Simulation summary

| formula | symmetry | system | theory | remark | result | experimental value |
|---|---|---|---|---|---|---|
| orthorhombic GeTiO4 | Cmmm | using the GeSiO4 cell parameters | PBE | - | static dielectric constant 29.9 | - |
| cubic dicopper oxide | Pn-3m | - | PBEsol | - | volume 12.5 Å³ per atom | volume 12.96 Å³/atom (diffraction) |
| monoclinic Co2Pd4Ge2Si | Pm | - | PBEsol | doubtful: it includes the strain energy of another functional's geometry | formation energy -0.42 eV per atom | - |
| monoclinic In4AlGa3N7P | Pm | biaxial ε∥ = +1.5%, (001) plane | PBE | - | energy relative to the unstrained cell 4.289 meV/atom; mean in-plane stress, positive in tension 3.192 GPa | - |